Calculated properties

We ran r2SCAN+U on Co2FeSnO6 [R3] and found that its magnetisation is 0.23 T. We ran DFT-r2SCAN on Rb4AuO4 [I4/m] and found that its magnetisation is 0.061 T. When Cr1 Mg1 Ni6 [P4/mmm, No. 123] is calculated with DFT-r2SCAN, the magnetisation is 0.066 T and the spin polarisation at Fermi level is 90 %. When I4 Mn1 Ni1 [R3̄m, No. 166] is calculated with r2SCAN+U+rVV10, the magnetisation is 0.18 T. We ran r2SCAN+rVV10 on NiMnSnSe3 [P21/m] and found that its magnetisation is 0.33 T and its spin polarisation at Fermi level is 38 %. When Mg3Co2Ga [Fd-3m] is calculated with DFT-r2SCAN, the magnetisation is 0.15 T and the spin polarisation at Fermi level is 18 %. We ran DFT-r2SCAN on F6 Gd1 Rb2 [P6̄2m, No. 189] and found that its magnetisation is 0.62 T and its spin polarisation at Fermi level is -81 %. We ran DFT-r2SCAN on Ir6 Mn1 W1 [P4/mmm, No. 123] and found that its magnetisation is 0.36 T and its spin polarisation at Fermi level is 32 %. When Mn2 Pd1 Zr3 [P4/mmm, No. 123] is calculated with DFT-r2SCAN, the magnetisation is 0.47 T and the spin polarisation at Fermi level is -6 %. When BiUTe [P4/nmm] is calculated with r2SCAN+rVV10, the magnetisation is 0.37 T and the spin polarisation at Fermi level is 73 %. Experimentally, it has a saturation moment per atom of 0.7333 μB (single crystal, along c, 2 K, VSM magnetisation against field). We ran r2SCAN+U+rVV10 on Br8 Li3 Mo1 [P2, No. 3] and found that its magnetisation is 0.039 T and its spin polarisation at Fermi level is 77 %. When K2 O14 Pu3 Se2 [P1̄, No. 2] is calculated with DFT-r2SCAN, the magnetisation is 0.20 T. When Fe3Rh2Pt3 [Immm] is calculated with DFT-r2SCAN, the magnetisation is 1.27 T and the spin polarisation at Fermi level is -38 %. When Cr1 Cu2 Se4 Tl2 [C2/m, No. 12] is calculated with DFT-r2SCAN, the magnetisation is 0.16 T and the spin polarisation at Fermi level is 12 %. We ran r2SCAN+U on Cu7Mn11O24 [P1] and found that its magnetisation is 0.96 T and its spin polarisation at Fermi level is 100 %. We ran r2SCAN+U+rVV10 on Cs6V3Br14 [P3] and found that its magnetisation is 0.090 T. We ran DFT-r2SCAN on Cu1 Fe4 Mo1 [F4̄3m, No. 216] and found that its magnetisation is 1.14 T and its spin polarisation at Fermi level is 47 %. When Co1 Ir1 La6 [R3̄, No. 148] is calculated with DFT-r2SCAN, the magnetisation is 0.004 T and the spin polarisation at Fermi level is 3 %. We ran r2SCAN+U on Ba1 Co6 Cu2 O24 Sr7 [Amm2, No. 38] and found that its magnetisation is 0.43 T and its spin polarisation at Fermi level is -29 %. When Co2TiSi [Fm-3m] is calculated with DFT-r2SCAN, the magnetisation is 0.50 T and the spin polarisation at Fermi level is 100 %. Measurements on Co2TiSi (Fm-3m) find a saturation moment per atom of 0.49 μB (L2_1). When Co3 Cs2 F12 Sr1 [C2/m, No. 12] is calculated with r2SCAN+U, the magnetisation is 0.12 T. When CsCdPuSe3 [Cmcm] is calculated with r2SCAN+rVV10, the magnetisation is 0.30 T. When Na3NpTi2Te6 [C2/m] is calculated with r2SCAN+rVV10, the magnetisation is 0.20 T and the spin polarisation at Fermi level is 100 %. We ran DFT-r2SCAN on La10 Sb3 Sn3 [P6̄2m, No. 189] and found that its magnetisation is 0.14 T and its spin polarisation at Fermi level is -7 %.